DFT results

crystal & space group & system & theory & remark & highest optical phonon frequency at Γ [1/cm] & experiment \\
\hline
Cd2Hg3STe4 & Cm & -0.8% uniaxial strain along [010] & Stillinger-Weber (force field) & without LO-TO splitting & 329 & - \\
rhombohedral Ba-Ir-Ni-Cu compound BaIrNiCu & R3m & biaxially strained by +1.6% in the (0001) plane, cell otherwise fixed & r²SCAN & without LO-TO splitting & 221 & - \\
cubic Pt-Pb compound PtPb$_{2}$ & Fm$\bar{3}$m & - & HSE12s+SOC & without LO-TO splitting & 103 & - \\
Fr2NaGaF6 & Fm-3m & - & PET-MAD-S 1.6 (machine-learned potential) & without LO-TO splitting & 420 & - \\
monoclinic Li$_{4}$Zr$_{2}$Se$_{3}$S$_{3}$ & Cm & - & r²SCAN & without LO-TO splitting & 444 & - \\
Ga4AlP2As3 & R3m & +3% biaxial strain in the (0001) plane, other dimensions held & HSE06 & without LO-TO splitting & 396 & - \\
K6Au4BrCl & I4/mmm & - & r²SCAN & without LO-TO splitting & 152 & - \\
MgCdSeS & Pmm2 & - & rVV10 & without LO-TO splitting & 258 & - \\
tetragonal LiAgGa$_{2}$S$_{4}$ (lithium silver gallium sulfide) & I$\bar{4}$2m & - & SevenNet-l3i5 (machine-learned potential) & without LO-TO splitting & 388 & - \\
BiVO4 & C2/m & - & r²SCAN & without LO-TO splitting & 912 & BiVO4 (monoclinic scheelite (clinobisvanite), C2/c): highest zone-centre phonon 826 cm⁻¹ (powder, Raman spectroscopy) \\
rhombohedral Hg$_{2}$Zn$_{3}$S$_{2}$Se$_{3}$ & R3m & - & r²SCAN & without LO-TO splitting & 320 & - \\
NiPtAl2 & P4/mmm & - & PBEsol & without LO-TO splitting & 341 & - \\
SrN3I & P21/m & - & PET-MAD-S 1.6+D3(BJ) (machine-learned potential) & without LO-TO splitting & 2136 & - \\
tetragonal Bi$_{2}$OS$_{2}$ & P4/nmm & ε$_{biax}$ = +3% in the (001) plane & vdW-DF-C09 & without LO-TO splitting & 438 & - \\
tetragonal Sr$_{3}$PtO$_{4}$ (strontium platinum oxide) & I4/mmm & - & MACE-MPA-0 (machine-learned potential) & without LO-TO splitting & 583 & - \\
LuScGe2O7 & C2 & - & HSE06 & without LO-TO splitting & 964 & - \\
SnMoS2Se2 & P-6m2 & on the lattice of TiMoS2Se2 & rVV10 & without LO-TO splitting & 370 & - \\
orthorhombic Cu-Cd compound CuCd & Pnma & constrained to the PdCd lattice & PBEsol & without LO-TO splitting & 162 & - \\
Pd5Ge & C2/m & - & MACE-MPA-0 (machine-learned potential) & without LO-TO splitting & 230 & - \\
trigonal ordered Hf$_{0.5}$Zr$_{1.5}$In & P$\bar{3}$m1 & - & r²SCAN & without LO-TO splitting & 209 & - \\
RhAsTe & Pca21 & - & PBEsol & without LO-TO splitting & 257 & - \\
tetragonal Ni-Cu compound NiCu$_{2}$ & I4/mmm & - & r²SCAN & without LO-TO splitting & 257 & - \\
tetragonal ordered In$_{0.2}$Al$_{0.8}$Sb & I$\bar{4}$ & - & PBEsol & without LO-TO splitting & 308 & - \\
tetragonal ordered Si$_{0.125}$Ge$_{0.875}$ & P$\bar{4}$m2 & at a pressure of 8 GPa & PET-MAD-S 1.6 (machine-learned potential) & without LO-TO splitting & 435 & - \\